The (100) facet of Li<sub>2</sub>BaGeO<sub>4</sub> [I-42m] (13.4 Å film) was studied in r2SCAN+D3(BJ)-ATM, where its calculated E<sub>gap</sub> equals 3.59 eV.

A neutral O vacancy (site 1 of 2) in MgY2HfO6 [R3] (40-atom cell) was studied in r2SCAN, where its average outward breathing displacement of the defect's nearest neighbours equals 0.021 Å and its maximum host-atom displacement equals 0.052 Å.

Within HSE12s, the (010) surface of VMo3 [Immm] (8.7 Å film) (remark: doubtful: it includes the strain energy of another functional's geometry) is found to have a γ<sub>surf</sub> of 3.28 J/m^2.

MgLu<sub>2</sub>Ni<sub>9</sub> [R3m] was studied in SevenNet-0 (machine-learned potential), where its bulk elastic modulus equals 143 GPa.

Measurements on undoped CdS (P63mc) find a band gap of 2.58 eV (at 1.3 K). A Se-on-S substitution (Se<sub>S</sub>) (site 4 of 6) in CdS [Cm] (1 in 24) was studied in HSE06, where its calculated largest energy gap near the Fermi level equals 2.106 eV and its calculated highest occupied to lowest unoccupied eigenvalue gap equals 2.106 eV.

Within PBEsol, a (110) film of Ru<sub>2</sub>CoCuAl<sub>4</sub> (about 8 Å thick) is found to have a density of states within about 0.2 eV of the Fermi energy of 0.641 states/eV per atom and a highest spin magnetic moment among all atomic sites of 0.000 Bohr magnetons.

Measurements on MnO (Fm-3m) find an ordered moment of 5 μB (for Mn, neutron diffraction). Within PBEsol, MnO [P-62m] is found to have a density of states within about 0.4 eV of the Fermi energy of 0.760 states/eV per atom and a highest spin magnetic moment among all atomic sites of 3.148 Bohr magnetons.

Within HSE06, the (10-10) facet of Mg<sub>3</sub>La<sub>3</sub>Au<sub>2</sub>In [P-62m] (6.5 Å film) is found to have a density of states within about 0.2 eV of the Fermi energy of 0.868 states/eV per atom.

Within TM, Tl<sub>2</sub>SnO<sub>3</sub> [Pnma] is found to have a calculated largest energy gap near the Fermi level of 1.105 eV and a calculated highest occupied to lowest unoccupied eigenvalue gap of 1.105 eV.

Neutral interstitial Cu (Cu<sub>i</sub>) in LaCu<sub>4</sub>AsP<sub>2</sub> [P4/nmm] (32-atom cell, from the pure elements) was studied in vdW-DF2 (remark: doubtful: it includes the strain energy of another functional's geometry), where its E<sub>form</sub> equals 1.82 eV.

Within r2SCAN, a neutral vacant Sn site (Va<sub>Sn</sub>) in LuPdSn [P31m] (27-atom cell) is found to have an average outward breathing displacement of the defect's nearest neighbours of 0.060 Å and a maximum host-atom displacement of 0.108 Å.

A Cu-on-Li substitution (Cu<sub>Li</sub>) in LiEuH<sub>3</sub> [Pm-3m] (1 in 7) was studied in PBEsol, where its a-axis length equals 3.653 Å, its avg. dopant–NN distance (6 neighbors) equals 1.765 Å and its relative change in mean atomic volume equals -0.020 %.

Within TM, the (010) facet of SrMg<sub>5</sub>In<sub>2</sub> [Immm] (13.0 Å film) is found to have a work function of 3.51 eV.

Within r2SCAN, KPH [P1] (remark: doubtful) is found to have a hole conductivity effective mass (directional harmonic mean) of 1.855 m_e.

The (100) facet of Ba<sub>4</sub>BiI<sub>5</sub> [Immm] (10.3 Å film) was studied in PBEsol, where its γ<sub>surf</sub> equals 0.35 J/m^2.

Within HSE06, a Pt-on-Rh substitution (Pt<sub>Rh</sub>) (12-fold site) in YRh<sub>3</sub>P [I4mm] (1 in 15) is found to have a density of states within about 0.4 eV of the Fermi energy of 0.345 states/eV per atom.